gamma titanium aluminide by vdW-DF3-opt2 -> E_form -0.41 eV atom⁻¹; vs expt.: formation enthalpy = -72.7 kJ/mol
yttrium nickel borocarbide in I4/mmm by BLYP -> polycrystalline shear modulus G 67.1 GPa, polycrystalline elastic modulus E 177 GPa, isotropic Poisson's ratio 0.320, C11 252 GPa, C12 120 GPa, C13 122 GPa; vs expt.: C11 = 279.4 GPa (77 K, ultrasonic phase method), C12 = 145 GPa (300 K, time of flight), C13 = 125 GPa (300 K, ultrasound)
lithium zinc phosphide in F4̄3m by revPBE -> average volume per atom 16.3 Å3/atom; vs expt.: volume = 16.08 Å³/atom (diffraction)
C15 ScIr2 in Fd-3m by revPBE+D3 -> average volume per atom 16.2 Å3/atom; vs expt.: volume = 16.53 Å³/atom (diffraction)
wolframite-type MnMoO4 in P2/c by DFT-PBEsol (remark: in its own antiferromagnetic order) -> net magnetization 0.00 μ_B/atom
pyrite-type RuS2 in Pa-3 by DFT-PBE -> computed minimum direct band gap 0.81 eV; vs expt.: smallest direct gap = 1.85 eV
pyrochlore yttrium dititanate, geometry: r2SCAN by CAM-B3LYP -> computed energy gap 7.57 eV
PtCu3 in Pm-3m by vdW-DF3-opt2 -> unit-cell edge length a 3.702 Å; vs expt.: a = 3.682 Å (ordered Cu3Au type)
β-dimolybdenum nitride by BLYP -> average volume per atom 12.6 Å3/atom; vs expt.: volume = 11.76 Å³/atom (diffraction)
beryl (Be₃Al₂Si₆O₁₈) by DFT (LDA) -> bulk modulus 186 GPa; vs expt.: bulk modulus = 176 GPa (beryl, single crystal, 298 K, adiabatic)
RDP in I4̄2d by vdW-DF3-opt2 -> unit-cell edge length a 7.537 Å, lattice parameter c 7.219 Å; vs expt.: a = 7.586, c = 7.254 Å (paraelectric tetragonal, 150 K, 5 K above Curie temperature, neutron diffraction)
spinel tricobalt tetraoxide by MS2 (remark: in its own antiferromagnetic order) -> net magnetization 0.00 μ_B/atom
NdPO4 in P21/c by PBE+D3 (remark: of the electrons alone, at long wavelengths) -> index of refraction (n) 1.88, optical birefringence 0.0785; vs expt.: refractive index = 1.793 (monazite, at 589 nm, least principal value, natural mineral)
lacunar spinel GaV4Se8 in F-43m by rev-vdW-DF2 -> net magnetization 0.38 μ_B/atom; vs expt.: GaV4Se8 (rhombohedral distorted lacunar spinel, R3m): saturation moment per atom = 0.06538 μB (1.8 K, SQUID magnetometry)
CsGdHgSe₃ in Cmcm by r2SCAN+rVV10, corrected for spin-orbit coupling -> E_form -1.46 eV atom⁻¹
CaB₃O₃(OH)₅·4H₂O in P2₁/c by r2SCAN0 -> computed energy gap 8.00 eV
spinel Yb₂CdS₄ by r2SCAN+D4 (remark: in its own antiferromagnetic order) -> net magnetization 0.00 μ_B/atom
table salt, geometry: r2SCAN by r2SCAN with independent particles and G0W0's gap, at long wavelengths -> index of refraction (n) 1.51, optical birefringence 0.000; vs expt.: refractive index = 1.54 (approximate)
SrBi2Nb2O9 in Cmc21 by r2SCAN+rVV10, corrected for spin-orbit coupling -> E_form -2.49 eV atom⁻¹
potassium lead chloride in P2₁/c by B3LYP -> average volume per atom 33.4 Å3/atom; vs expt.: volume = 27.44 Å³/atom (diffraction)
rock-salt potassium bromide in Fm3̄m by vdW-DF2 (remark: without LO-TO splitting) -> highest-frequency Γ mode without LO–TO splitting 116 1/cm; vs expt.: KBr (Fm-3m): highest zone-centre phonon = 115 cm⁻¹ (film, far-infrared transmission)
matlockite-type BaClF in P4/nmm by BLYP -> bulk modulus 38 GPa; vs expt.: bulk modulus = 45 GPa (powder, high-pressure X-ray diffraction)
Cd2Re2O7 in Fd-3m by revPBE+D3 -> E_form -1.26 eV atom⁻¹
rock-salt ferrous oxide by AM05 -> spin magnetic moment μ_S on the iron atom 3.24 Bohr magnetons; vs expt.: ordered moment = 4.03 μB (for Fe, for the composition Fe₀.₉₉O, at 8 K, by neutron diffraction, on a powder)